First-principles data

We ran HSE06 on La3CuO2S3 [Pnma, orthorhombic] and found that its energy of formation is -2.60 eV/atom.
We ran AM05 on ScAu2 [I4/mmm, tetragonal] and found that its energy of formation is -0.83 eV/atom. As measured, ScAu2 (I4/mmm) has a formation enthalpy of -250.2 kJ/mol (high-temperature direct synthesis calorimetry).
When NaCl is calculated with PET-OMATPES (a learned potential that was trained on r²SCAN), at its own relaxed structure and not DFT's, the energy of formation is -2.10 eV/atom. As measured, it has a formation enthalpy of -411 kJ/mol (298 K, thermochemical table).
When cubic TlI is calculated with vdW-DF2, the energy of formation is -0.74 eV/atom. In experiments on TlI (Cmcm), the formation enthalpy is -30 kcal/mol.
When TmPO4 [I41/amd] is calculated with r²SCAN+D3, the energy of formation is -3.38 eV/atom. Measurements on it find a formation enthalpy of -1965 kJ/mol (powder, 298.15 K, oxide-melt solution calorimetry).
We ran HSE06+D3 on CsCl-type ScCu and found that its energy of formation is -0.25 eV/atom.
We ran r²SCAN+D4 on CdI2-type TiTe2 and found that its energy of formation is -0.83 eV/atom. In the lab, it shows a formation enthalpy of -50.9 kcal/mol.
We ran PET-OMat (a learned potential that was trained on PBE), at its own relaxed structure and not DFT's on γ-InSe [R3m] and found that its energy of formation is -0.53 eV/atom. Experimentally, it has a formation enthalpy of -118 kJ/mol, or -0.6115 eV/atom (rhombohedral, 298 K).
When Ru2TiGe [Fm-3m, cubic] is calculated with revTPSS, the energy of formation is -0.78 eV/atom.
When CsTmCdTe3 [Cmcm, orthorhombic] is calculated with r²SCAN+D4, the energy of formation is -1.27 eV/atom.
We ran revTPSS on CeIn3 [Pm-3m] and found that its energy of formation is -0.47 eV/atom. Measurements on CeIn3 (Pm-3m) find a formation enthalpy of -47.88 kcal/mol (AuCu3 type, 298 K, DTA).
We ran MS2 on Zr5Pb3 [P63/mcm, hexagonal] and found that its energy of formation is -0.41 eV/atom. Experimentally, it has a formation enthalpy of -404 kJ/mol (give or take 0.032, by direct synthesis calorimetry).